{"compound": "CsAg(SeO4)2", "space_group": "C2/m, monoclinic", "method": "r²SCAN", "average QTAIM charge of Cs [e]": 0.94, "average QTAIM charge of Ag [e]": 1.31, "average QTAIM charge of Se [e]": 2.91, "average QTAIM charge of O [e]": -1.01}
{"compound": "ordered W0.5Mo0.5", "space_group": "Imma, orthorhombic", "method": "r²SCAN", "absorptive part of the interband relative permittivity at 0.5 eV": 29, "absorptive part of the interband relative permittivity at 0.75 eV": 27, "absorptive part of the interband relative permittivity at 1 eV": 21, "absorptive part of the interband relative permittivity at 1.25 eV": 19, "absorptive part of the interband relative permittivity at 1.5 eV": 20, "absorptive part of the interband relative permittivity at 2 eV": 28}
{"compound": "Ba8PtAgAu2", "space_group": "P2/m, monoclinic", "method": "r²SCAN", "nearest-neighbour Ba–Pt distance [angstrom]": 3.15, "nearest-neighbour Ba–Au distance [angstrom]": 3.27, "nearest-neighbour Ba–Ag distance [angstrom]": 3.36}
{"compound": "Rb4PoSe", "space_group": "P4/mmm, tetragonal", "method": "r2SCAN+rVV10", "hull distance [meV atom⁻¹]": 19, "E_coh [eV/atom]": 2.56, "crystallographic density Dx [g cm⁻³]": 3.64, "formation energy per atom including spin-orbit coupling [eV/atom]": -1.114}
{"compound": "Fe3RhPt4", "space_group": "Pmma, orthorhombic", "method": "r²SCAN", "worst-axis resistivity scaling figure of merit ρ0 × λ [×10⁻¹⁶ Ω m²]": 18.9, "degree of spin polarization of the current [%]": 50}
{"compound": "Mg3RhCu2", "space_group": "P-3m1", "method": "r²SCAN", "optical absorption per unit volume of a small spherical particle in water between 400 and 700 nm [μm²/μm³]": 21, "optical absorption per unit volume of a small spherical particle in water between 700 and 1350 nm [μm²/μm³]": 3.8}
{"compound": "MgPd", "space_group": "P4/mmm, tetragonal", "method": "r²SCAN", "mean atomic volume [Å3/atom]": 15.7, "observed": "MgPd (Pm-3m): volume = 15.19 Å³/atom (diffraction)"}
{"compound": "Pd8CuSi2", "space_group": "C2/m, monoclinic", "method": "r²SCAN", "reflectivity for light of wavelength 450 nm [%]": 53, "reflectivity for light of wavelength 550 nm [%]": 57, "reflectivity for light of wavelength 633 nm [%]": 59, "reflectivity for light of wavelength 650 nm [%]": 60}
{"compound": "ScFe3Co8Ga4", "space_group": "R-3m, rhombohedral", "method": "r²SCAN", "magnetic moment per atom [μB/atom]": 0.99}
{"compound": "ZrTi2Au", "space_group": "P4_2/mmc, tetragonal", "method": "r²SCAN", "average Bader volume of Zr [Å3]": 16.5, "average Bader volume of Ti [Å3]": 13.7, "average Bader volume of Au [Å3]": 28.6}
{"compound": "Zr3Ru5Si2", "space_group": "P4/mbm, tetragonal", "method": "r²SCAN", "color coordinate L*": 78, "colour parameter a*": 1, "CIELAB b*": 0.00, "chroma C*": 1}
{"compound": "IrPd3B2", "space_group": "Pm, monoclinic", "method": "r²SCAN", "average interband ε₂ between 800 and 2500 nm": 24}
{"compound": "Sr3InBi3", "space_group": "Pnma", "method": "r2SCAN+rVV10", "mean atomic volume [Å3/atom]": 36.2}
{"compound": "Pd9AgAl2", "space_group": "P4/mmm", "method": "r²SCAN", "Pd 4d orbital occupancy per atom": 9.3, "mean energy of the filled palladium 4d states measured from the Fermi level [eV]": -2.69, "Ag 4d orbital occupancy per atom": 9.8, "mean energy of the filled silver 4d states measured from the Fermi level [eV]": -4.46, "Al 3p orbital occupancy per atom": 1.9, "mean energy of the filled aluminum 3p states measured from the Fermi level [eV]": -3.96}
{"compound": "Sr3Ta2O7", "space_group": "I4/mmm, tetragonal", "method": "r²SCAN", "daylight transmittance of a 10 nm film [%]": 94, "width of the photon-energy range with hyperbolic dispersion [eV]": 0.60, "average interband ε₂ between 800 and 2500 nm": 7.4}
{"compound": "Ba3CdPtO6", "space_group": "R-3c, rhombohedral", "method": "r²SCAN", "hole eff. mass (ab plane) [mₑ]": 4.7, "hole mass parallel to the c-axis [mₑ]": 1.3}
{"compound": "MoMnCo", "space_group": "Imma", "method": "r²SCAN", "unscreened Drude plasma energy [eV]": 3.47, "unscreened plasma energy (minimum over polarisation directions) [eV]": 3.37, "lowest plasmon energy [eV]": 9.99, "percentage of solar radiation absorbed by an opaque slab [%]": 36, "daylight transmittance of a 10 nm film [%]": 11, "width of the photon-energy range with hyperbolic dispersion [eV]": 0.00}
{"compound": "Ta2Pt9Zn", "space_group": "P4/mmm", "method": "r²SCAN", "average QTAIM charge of Ta [e]": 1.88, "average QTAIM charge of Pt [e]": -0.50, "average QTAIM charge of Zn [e]": 0.74}
{"compound": "Zr4C2O", "space_group": "C2/m", "method": "r²SCAN", "optical absorption per unit volume of a small spherical particle in water between 400 and 700 nm [μm²/μm³]": 16, "optical absorption per unit volume of a small spherical particle in water between 700 and 1350 nm [μm²/μm³]": 5.6}
{"compound": "Zr3Ni2IrZn3", "space_group": "P-62m, hexagonal", "method": "r²SCAN", "mean atomic volume [Å3/atom]": 15.9}
{"compound": "LaPtZn3", "space_group": "Cmcm, orthorhombic", "method": "r²SCAN", "formation enthalpy [eV/atom]": -0.64}
{"compound": "La2ZrIr4Ga3", "space_group": "P-4m2, tetragonal", "method": "r²SCAN", "formation enthalpy [eV/atom]": -0.85}
{"compound": "Na2UO4", "space_group": "Cmmm", "method": "r²SCAN", "electron density-of-states effective mass [mₑ]": 21, "effective density of states in the conduction band at room temperature [cm^-3]": 2.5e+21, "energy separation to the next conduction band [eV]": 0.17, "effective hole mass [mₑ]": 5.3, "density of states effective mass of holes [mₑ]": 5.4, "effective density of states in the valence band at room temperature [cm^-3]": 3.1e+20}
{"compound": "CaNi5Ga7", "space_group": "Imm2, orthorhombic", "method": "r²SCAN", "color coordinate L*": 76, "colour parameter a*": 4, "CIELAB b*": 3, "chroma C*": 5}
{"compound": "CeO(SeO4)", "space_group": "C2/c, monoclinic", "method": "r²SCAN", "C44 [GPa]": 13.1, "C55 [GPa]": 58.0, "C66 [GPa]": 13.9, "C15 [GPa]": 29.0, "C25 [GPa]": 2.3, "C35 [GPa]": -31.2}
{"compound": "Ti4IrCu", "space_group": "P4/mmm, tetragonal", "method": "r²SCAN", "remark": "metallic, and in good metals electrons carry most of the heat", "bulk-to-shear modulus ratio": 2.06, "longitudinal elastic wave velocity (vl) [km/s]": 5.68, "transverse sound velocity [km/s]": 3.09, "mean sound velocity vm [km/s]": 3.44, "Debye characteristic temperature [K]": 413, "lower limit of lattice thermal conductivity [W/m-K]": 1.1}
{"compound": "CaRhGe", "space_group": "P4/nmm, tetragonal", "method": "r²SCAN", "average interband ε₂ between 800 and 2500 nm": 19}
{"compound": "magnesium zirconium trioxide", "space_group": "Pnma, orthorhombic", "method": "r²SCAN", "energy spacing of the two uppermost valence bands [eV]": 0.11}
{"compound": "Tl4BiF7", "space_group": "C2/m", "method": "r2SCAN+rVV10", "in-plane electron mass [mₑ]": 0.55, "electron density-of-states effective mass [mₑ]": 0.64, "effective density of states in the conduction band at room temperature [cm^-3]": 1.3e+19, "energy separation to the next conduction band [eV]": 0.43, "effective hole mass [mₑ]": 4.4, "effective mass of holes within the layers [mₑ]": 3.9}
{"compound": "LaMnInSe3", "space_group": "P21/m", "method": "r2SCAN+rVV10", "electron density-of-states effective mass [mₑ]": 3.5, "effective density of states in the conduction band at room temperature [cm^-3]": 1.7e+20, "energy difference from the first conduction band to the next with the same spin [eV]": 0.00, "effective hole mass [mₑ]": 0.89, "density of states effective mass of holes [mₑ]": 0.84, "effective density of states in the valence band at room temperature [cm^-3]": 1.9e+19}
{"compound": "potassium lanthanum sulfide", "space_group": "P6_3/mmc, hexagonal", "method": "r2SCAN+rVV10", "hole eff. mass (ab plane) [mₑ]": 2.6, "hole mass parallel to the c-axis [mₑ]": 1.0}
{"compound": "Cs3HF2", "space_group": "P-3m1, trigonal", "method": "r2SCAN+rVV10", "mn* parallel to the (001) plane [mₑ]": 0.48, "electron effective mass along [001] [mₑ]": 0.80}